Calculated properties

Within SOGGA, Pt2Au2Cu3 in P-1, #2 is found to have a density of states within about 0.4 eV of the Fermi level of 0.460 states/eV per atom.
A neutral vacancy on the vanadium sublattice (v_V) in Mg2V2O7 in C2/c, #15 (calculated in a cell of 44 atoms) was studied in r²SCAN, where its mean outward shift of the defect site's first shell of neighbours equals -0.491 Å and its largest shift of a host atom equals 1.846 Å.
a (010)-oriented Al3P2Sb surface in Imm2, #44 (film 12.1 angstroms in thickness) was studied in HSE06, where its electron affinity equals 4.18 eV.
A phosphorus atom occupying a sulfur lattice site (P_S) (site 4 of 6) in ZrSn4S6Se4 in P3m1, #156 (on 1 of 18 sublattice sites) was studied in r²SCAN+rVV10 (remark: doubtful: it includes the strain energy of another functional's geometry), where its substitution energy equals 2.24 eV.
Within PBEsol, a (11-20)-oriented SmPdP surface in P63/mmc, #194 (film 8.3 angstroms in thickness) is found to have a mean distance to the nearest neighbour of 2.550 Å, a distance between the film's outermost nuclei of 6.222 Å and a shortest distance between two atoms of 2.340 Å.
Within PET-MAD-S 1.6 (machine-learned potential), a (0001)-oriented Rh7Pt2 surface in P-31m, #162 (film 13.2 angstroms in thickness) is found to have a surface energy of 2.43 J/m2.
In the lab, AgAl (R-3m) shows a volume of 17.18 Å³/atom (diffraction). AgAl in Pm-3m was studied in HSE06, where its volume equals 16.8 Å³/atom.
a (110)-oriented Ti3Cu surface in P4/mmm, #123 (film 6.1 angstroms in thickness) was studied in PBEsol, where its work function equals 4.00 eV.
As measured, TiPd3 (Pm-3m) has a volume of 13.94 Å³/atom (diffraction). Within PBEsol, D024 TiPd3 in P63/mmc, #194 is found to have a volume of 14.5 Å³/atom.
Within LDA, Cu2SbPS6 in Cm, #8 (remark: doubtful: it includes the strain energy of another functional's geometry) is found to have an energy of mixing from CuPS3 and CuSbS3 in the C2/m structure of 0.853 meV/atom.
Within HISS, a tin atom occupying a palladium lattice site (Sn_Pd) (11-fold site) in Pd2Ge in P31m, #157 (on 1 of 18 sublattice sites) is found to have a density of states within about 0.4 eV of the Fermi level of 0.175 states/eV per atom.
Within MACE-MPA-0 (machine-learned potential), a neutral vacancy on the sulfur sublattice (V_S) in La2OS2 in Ibam, #72 (30-atom supercell, elemental reference states) is found to have a formation energy of 3.65 eV.
Within HSE06, Nb8Au in I4/mmm, #139 is found to have a computed band gap of 0.00 eV.
A neutral vacancy on the tellurium sublattice (V_Te) (site 2 of 4) in a sheet of WMo3Se4Te4 (calculated in a cell of 72 atoms) was studied in HSEsol (remark: doubtful), where its electron affinity equals 4.45 eV.
Y2RhGa6 in P-3 was studied in PBEsol, where its density of states within about 0.4 eV of the Fermi level equals 0.547 states/eV per atom.
Within r²SCAN, PtPd3Ag2 in P21/m, #11 is found to have a computed band gap of 0.00 eV.
a (11-20)-oriented Cs5AuAs2 surface in R-3m, #166 (film 12.3 angstroms in thickness) was studied in r²SCAN, where its surface energy equals 0.25 J/m2.
Within r²SCAN, a (0001)-oriented Au2Sn3 surface in P63/mmc, #194 (film 13.1 angstroms in thickness) (remark: doubtful) is found to have a density of states within about 0.2 eV of the Fermi level of 0.526 states/eV per atom.
Within HSE03, a platinum atom occupying a silicon lattice site (Pt_Si) (10-fold site) in Ta5Si3 in Fmmm, #69 (on 1 of 12 sublattice sites) is found to have a density of states within about 0.4 eV of the Fermi level of 0.274 states/eV per atom.
Within PBEsol+D3(BJ), Cs2NaLaBr4Cl2 in I4/mmm, #139 is found to have a mean electron effective mass of 1.12 m_e.
a (100)-oriented Ba2Ca2SbBiS surface in I4mm, #107 (film 10.4 angstroms in thickness) was studied in rev-vdW-DF2, where its electron affinity equals 2.27 eV.
Within r²SCAN, an iridium atom occupying a platinum lattice site (Ir_Pt) in HfPtSi in Pnma, #62 (on 1 of 8 sublattice sites) is found to have a substitution energy of 0.05 eV.
a (110)-oriented TiTa2C2 surface in C2/c, #15 (film 17.7 angstroms in thickness) was studied in r²SCAN, where its density of states within about 0.2 eV of the Fermi level equals 0.462 states/eV per atom.
ThNiPb in F-43m, #216 was studied in SevenNet-l3i5 (machine-learned potential), where its bulk modulus equals 111 GPa.
Ir3NiSi2 in P-4m2, #115 was studied in optB86b-vdW, where its density of states within about 0.4 eV of the Fermi level equals 0.626 states/eV per atom.
Within SOGGA, HgB24P10As10Sb5 in C2 (remark: doubtful: the moment doesn't fit the electron count, so bands are partly filled on this k-mesh) is found to have a largest spin moment on one atom of 0.058 μB.
a (100)-oriented Bi3Sb2Te2 surface in C2/m, #12 (film 14.4 angstroms in thickness) was studied in MVS, where its work function equals 3.90 eV.
Within rVV10, a two-dimensional crystal of In3SeF7 in P3m1, #156 (2-layer-thick film) (remark: doubtful) is found to have an electron affinity of 4.96 eV.
The (010) surface of Au2GeBi2 in P-1 (12.0 Å film) was studied in r²SCAN, where its surface energy equals 0.47 J/m2.
Within r²SCAN+SOC, LaPdGa in P-6m2, #187 is found to have a density of states within about 0.4 eV of the Fermi level of 0.720 states/eV per atom.
Within SCAN0, Sb2SnTe3Se2 in P1, #1 is found to have a computed band gap of 2.44 eV.
MnS2O6F2 in P-3, #147 was studied in r²SCAN+D3(BJ), where its computed band gap equals 4.22 eV.